Simulation summary

Within MACE-MPA-0 (machine-learned potential), BaAl4S7 (C2/c) is found to have a bulk modulus of 38 GPa.
Ta5CN4 (R-3m) (P = 4.5 GPa) was studied in SOGGA11, where its density of states within about 0.2 eV of the Fermi level equals 0.350 states/eV per atom.
Within DFT (PBEsol), MgZrNi4 (F-43m) is found to have a formation energy of -0.4 eV/atom.
C3H9ISn (P21/m) was studied in vdW-DF-cx (remark: doubtful), where its mean electron effective mass equals 0.82 m_e.
Within DFT (r2SCAN), Hf2MoGe2 (P4/mbm) is found to have a formation energy of -0.7 eV/atom.
Within DFT (PBEsol), Ti3S (P6322) is found to have a density of 4.402 g/cm³, a mean distance to the nearest neighbour of 2.282 Å, a lattice constant a of 5.393 Å, a lattice constant c of 5.261 Å and a mean distance from the Ti site to its 2 nearest neighbours of 2.282 Å.
Within optB88-vdW, V2Ir3Zn (P4/mmm) is found to have a density of states within about 0.2 eV of the Fermi level of 0.911 states/eV per atom.
Within DFT (r2SCAN), CaLaPt2Si4 (Amm2) (lattice parameters set to CaLaNi2Si4 values) is found to have a bulk modulus of 176 GPa.
ordered Cd0.5Hg0.25Zn0.25S (P1) was studied in WC, where its computed band gap equals 1.0 eV.
FeSeO4 (Cmcm) was studied in DFT (PBEsol) (remark: not the ground state), where its net magnetic moment equals 0.3 μB/atom.
Within hybrid DFT (HSE06), Sc5Cu4Al (P4/mmm) (+3% axial strain in the [100] direction) is found to have a computed band gap of 0.0 eV.
Within HSE06+D3, C3H9ClSi (P2_1/m) (+1.8% shear deformation between [001] and [010]) (remark: doubtful) is found to have a hole mass (harmonic mean over directions) of 2.165 m_e.
Fe5RhPt2 (I4/mmm) was studied in DFT (PBEsol), where its net magnetic moment equals 1.8 μB/atom.
W2Ru5 (R-3m) (ε_biax = +2.4% in the (0001) plane, all other strains zero) was studied in r2SCAN+SOC, where its density of states within about 0.2 eV of the Fermi level equals 1.131 states/eV per atom.
Within MACE-MPA-0 (machine-learned potential), SrZrSe3 (Pnma) (-0.5% axial strain in the [001] direction) is found to have an energy relative to the unstrained cell of 0.131 meV/atom and a uniaxial stress, positive in tension of -0.313 GPa.
Measurements on unstrained AgGaO2 (Pna21) find a volume of 13.59 Å³/atom (293 K, diffraction). beta-AgGaO2 (+0.5% (100) biaxial strain) was studied in DFT (PBEsol), where its volume equals 13 Å³/atom.
Within DFT (r2SCAN), NiCdF6 (R-3) (-1% uniaxial strain along [0001]) (remark: doubtful) is found to have a mean electron effective mass of 3.90 m_e.
Within r2SCAN+rVV10, TiAgCu2 (Pmm2) is found to have a density of states within about 0.2 eV of the Fermi level of 0.469 states/eV per atom.
Within PET-MAD-S 1.6 (machine-learned potential), CdGaAlSe3Te (P1) is found to have a lowest optical phonon at the zone centre (negative if imaginary) of 59.66 cm⁻¹.
Sr2AuZn2Sb3 (P6_3/mmc) (P = 0.5 GPa) was studied in hybrid DFT (HSE06), where its computed band gap equals 0.0 eV.
Experiment gives C13H10N4O5 (C2) a = 20.95, b = 4.712, c = 6.715 Å (single crystal, single-crystal X-ray diffraction, on the paper's own axes). Within r2SCAN+D3(BJ), C13H10N4O5 (C2) (P = 0.5 GPa) is found to have a lattice constant a of 20.21 Å, a lattice constant b of 4.700 Å, a lattice constant c of 6.583 Å, a density of 1.696 g/cm³, a mean distance to the nearest neighbour of 1.147 Å and a shortest distance from O to its first shell of neighbours of 1.223 Å.
Within DFT (PBEsol), Ni4PtAl5 (P4/mmm) is found to have a density of states within about 0.2 eV of the Fermi level of 0.404 states/eV per atom.
NbOI2 (C2/m) (lattice parameters set to NbOBr2 values) was studied in HSE06+D3, where its mean distance to the nearest neighbour equals 2.333 Å and its mean distance from the I site to its 2 nearest neighbours equals 2.758 Å.
rhombohedral BaBiO3 (+1.2% shear deformation between [0001] and [11-20]) was studied in DFT (r2SCAN) (remark: doubtful: the cells may differ in a second way, such as a distortion that only some of them made, so their differences needn't come from the stated change), where its energy relative to the unstrained cell equals -0.274 meV/atom.
Within MACE-MPA-0 (machine-learned potential), Cu6S3Se2Te (R3m) is found to have a shear modulus (Hill average) of 15.74 GPa, a Young's modulus (Hill average) of 43.70 GPa, an elastic constant C11 of 86.79 GPa, an elastic constant C12 of 57.43 GPa, an elastic constant C13 of 49.44 GPa and an elastic constant C33 of 100.7 GPa.
In the lab, Ce2O2Te (I4/mmm) shows a = 4.079, c = 12.892 Å (powder X-ray diffraction). Ce2O2Te (I4/mmm) was studied in DFT (PBEsol), where its density equals 7.288 g/cm³, its mean distance to the nearest neighbour equals 2.546 Å, its lattice constant a equals 3.983 Å, its lattice constant c equals 12.63 Å and its mean distance from the Ce site to its 4 nearest neighbours equals 2.324 Å.
Y2Zn2Pb (P4/mbm) was studied in DFT (PBEsol), where its bulk modulus equals 69 GPa.
Within PET-OMAD-S (machine-learned potential), ordered In0.5Ga0.5P0.5As0.5 (Pmm2) (+0.8% (001) biaxial strain) is found to have an energy relative to the unstrained cell of 0.855 meV/atom and a mean in-plane stress, positive in tension of 0.699 GPa.
In experiments on YVO4 (I41/amd), the volume is 13.28 Å³/atom (diffraction). YVO4 (I41/amd) was studied in DFT (r2SCAN), where its volume equals 13 Å³/atom.
Pb2SnS3 (Pmmn) was studied in PET-OMAD-S (machine-learned potential), where its formation energy equals -0.5 eV/atom.
CaSc2Te4 (I422) was studied in DFT (PBEsol) (remark: without LO-TO splitting), where its highest zone-center phonon frequency equals 260 cm-1.
Within PBEsol+D3(BJ), Ga2Si2S5O (Cm) is found to have a computed band gap of 1.1 eV.